Simulation summary

Task: estimate the LDA result for stannite copper manganese tin sulfide (+1.5% uniaxial strain along [100]).
Answer: magnetization M 0.6 μB per atom
In experiments on unstrained Cu2MnSnS4 (I-42m), the saturation moment per atom is 0.5875 μB (in a saturating field, 1.4 K, vibrating-sample magnetometry).

Q: What does r2SCAN give for EuPb3 in P4/mmm, #123 (+3.6% shear strain between [110] and [001])?
A: The magnetization M is 0.0 μB per atom.

Q: What does LDA (VWN) give for IrCo5 in C2/m, #12 (+1% uniaxial strain along [100])?
A: The magnetization M is 1.2 μB per atom.

Q: What does PBE give for Ni3SO6 in R3, #146 (+1.5% biaxial strain in the (0001) plane, other dimensions held) (remark: not the ground state)?
A: The magnetization M is 0.6 μB per atom.

Q: What does r2SCAN give for Mn3PtN in R-3m, #166 (at 16 GPa)?
A: The magnetization M is 0.0 μB per atom.

Task: estimate the PBE result for KCo3Sn3 in Pmmn.
Answer: magnetization M 0.3 μB per atom

Task: estimate the PBE result for Sc2BiFeO6 in Cm, #8 (-2% biaxial strain in the (001) plane).
Answer: magnetization M 0.5 μB per atom

Task: estimate the PBE result for GeVCSn in P3m1, #156 (on the lattice of GeTaCSn).
Answer: magnetization M 0.4 μB per atom

Task: estimate the PBE0 result for Mn2P2O7 (dimanganese diphosphate) in P2_1/c, #14 (remark: not the ground state).
Answer: magnetization M 0.9 μB per atom

Q: What does PBE give for fcc elemental iron in Fm-3m, #225 (remark: not the ground state)?
A: The magnetization M is 1.1 μB per atom.
In experiments on Fe (fcc, Fm-3m), the saturation moment per atom is 2.5 μB (film, metastable fcc, epitaxial, high-spin, lattice constant 3.65 A).

Q: What does PBE give for RbNiBr3 (rubidium nickel tribromide) in P6_3/mmc, #194?
A: The magnetization M is 0.4 μB per atom.

Q: What does r²SCAN+rVV10 give for YFe3 in R-3m, #166?
A: The magnetization M is 1.6 μB per atom.
Experimentally, it has a saturation moment per atom of 1.25 μB.

Task: estimate the vdW-DF-cx result for WMoBi2Br2 in P-6m2.
Answer: magnetization M 0.1 μB per atom

Task: estimate the PBE result for MgMn4S6 in R-3 (-3.6% biaxial strain in the (0001) plane).
Answer: magnetization M 0.0 μB per atom

Task: estimate the r2SCAN result for fcc cobalt metal.
Answer: magnetization M 1.9 μB per atom
As measured, Co (Fm-3m) has a saturation moment per atom of 1.8 μB (fcc).

Task: estimate the PBE result for YbCrMnBi2 in P3m1, #156 (+1% biaxial strain in the (0001) plane) (remark: 4f moments left out).
Answer: magnetization M 0.1 μB per atom